Computed values

Task: estimate the DFT-HSE06 result for tetragonal Rb2FeF6 [I4/mmm, no. 139].
Answer: calculated Eg^dir 4.01 eV and theoretical density 3.56 g cm⁻³

Task: estimate the DFT-r2SCAN result for rhombohedral Ag2PbWO6 [R3, no. 146].
Answer: average volume per atom 14 Å³/atom

Experiment gives Ca3SiO5 (Cm) a volume of 13.36 Å³/atom (diffraction).
Q: What does DFT-r2SCAN give for rhombohedral Ca3SiO5 [R-3, no. 148]?
A: The average volume per atom is 17 Å³/atom.

Task: estimate the DFT-HSE06 result for orthorhombic LiTaN2 [Pnma, no. 62].
Answer: calculated Eg^dir 1.50 eV

Task: estimate the DFT-r2SCAN result for monoclinic HgPdS2 [P2_1/c, no. 14].
Answer: bulk modulus K 50 GPa

Q: What does DFT-r2SCAN give for KBeH3 [Pnma]?
A: The theoretical density is 1.29 g cm⁻³ and the cohesive energy per atom is 2.64 eV per atom.

Q: What does DFT-PBE give for orthorhombic KCuPtS3 [Cmcm, no. 63]?
A: The theoretical density is 5.13 g cm⁻³, the E_hull (compound itself excluded from the hull) is 105 meV atom⁻¹, the cohesive energy per atom is 3.67 eV per atom and the DOS at EF is 0.36 per eV per atom.

Task: estimate the DFT-r2SCAN result for TlFe4Te5 [C2/m].
Answer: theoretical density 5.56 g cm⁻³, E_hull (compound itself excluded from the hull) 22 meV atom⁻¹ and cohesive energy per atom 3.35 eV per atom

Experimentally, KCuSe (P63/mmc) has a volume of 24.06 Å³/atom (diffraction).
Q: What does r2SCAN+rVV10 give for KCuSe [R-3c]?
A: The average volume per atom is 28 Å³/atom.

Task: estimate the DFT-PBE result for orthorhombic RbGd2CuS4 [Cmcm, no. 63].
Answer: E_form -1.7 eV per atom

Task: estimate the DFT-r2SCAN result for cubic Sc2ReIr [Fm-3m, no. 225].
Answer: average volume per atom 17 Å³/atom

Task: estimate the DFT-r2SCAN result for tetragonal KInI4 [I4_1/amd, no. 141].
Answer: average volume per atom 53 Å³/atom

Task: estimate the DFT-r2SCAN result for Zr2O [Pnnm].
Answer: net magnetic moment μ 0.0 μ_B/atom

Task: estimate the r2SCAN+rVV10 result for hexagonal MnS [P6_3/mmc, no. 194].
Answer: maximum altermagnetic splitting ΔE_max 0.87 eV, avg. altermagnetic splitting ΔE_avg 0.211 eV and energy gain of the most stable altermagnetic configuration over the lowest non-altermagnetic one 63.4 meV per magnetic atom

Task: estimate the r2SCAN+U result for monoclinic LiCuCoF6 [Pc, no. 7].
Answer: net magnetic moment μ 0.0 μ_B/atom

Q: What does r2SCAN+rVV10 give for trigonal Mg2MnPBr3 [P-3m1, no. 164]?
A: The E_form is -1.3 eV per atom.

Task: estimate the PBE0 result for orthorhombic PbCd2F6 [Immm, no. 71].
Answer: E_form -2.3 eV per atom

Task: estimate the DFT-r2SCAN result for Mg2RhAu [Fm-3m].
Answer: E_form -0.6 eV per atom

Task: estimate the DFT-r2SCAN result for orthorhombic LuYAl2O6 [Pmc2_1, no. 26].
Answer: net magnetic moment μ 0.0 μ_B/atom

Task: estimate the DFT-r2SCAN result for orthorhombic LaAgAu [Pnma, no. 62].
Answer: theoretical density 10.23 g cm⁻³, E_hull (compound itself excluded from the hull) 11 meV atom⁻¹, cohesive energy per atom 4.03 eV per atom and DOS at EF 0.80 per eV per atom

Task: estimate the DFT-r2SCAN result for monoclinic LuOCl [C2/m, no. 12].
Answer: theoretical density 6.34 g cm⁻³, E_hull (compound itself excluded from the hull) 37 meV atom⁻¹ and cohesive energy per atom 6.17 eV per atom

Task: estimate the DFT-HSE06 result for perovskite CdHfO3.
Answer: E_form -2.6 eV per atom

Q: What does DFT-PBE give for orthorhombic YbHfO3 [Pnma, no. 62]?
A: The theoretical density is 10.17 g cm⁻³, the E_hull (compound itself excluded from the hull) is -32 meV atom⁻¹ and the cohesive energy per atom is 6.77 eV per atom.

Task: estimate the DFT-r2SCAN result for cubic perovskite NaBeH3.
Answer: calculated Eg^dir 4.46 eV

Q: What does DFT-r2SCAN give for monoclinic Pr2S3F [P2/m, no. 10]?
A: The average volume per atom is 22 Å³/atom.

Q: What does r2SCAN+rVV10 give for CoRhTe2I2 [Cm]?
A: The E_form is -0.3 eV per atom.

Task: estimate the G0W0@r2SCAN result for SnF4 [I4/mmm].
Answer: lowest direct Eg^QP (G0W0 from r2SCAN) 7.88 eV and minimum direct gap minus fundamental gap from G0W0 on top of r2SCAN 0.18 eV

Q: What does r2SCAN+rVV10 give for Fe2HfBr10 [P-1]?
A: The largest local moment is 3.92 Bohr magnetons, the μ_0M_s is 0.00 T and the energy change from FM to the most stable non-FM ordering is -7 meV per magnetic atom.

Task: estimate the DFT-PBEsol result for hexagonal PbSn3 [P-6m2, no. 187].
Answer: net magnetic moment μ 0.0 μ_B/atom

Task: estimate the DFT-r2SCAN result for orthorhombic Mn3PdRh2Te3 [Imm2, no. 44].
Answer: E_form -0.5 eV per atom

Q: What does DFT-r2SCAN give for orthorhombic Hf2WO6 [Cmmm, no. 65]?
A: The E_form is -3.1 eV per atom.

Task: estimate the DFT-r2SCAN result for Li2TaNbO4 [C2] (no spin).
Answer: E_form -2.3 eV per atom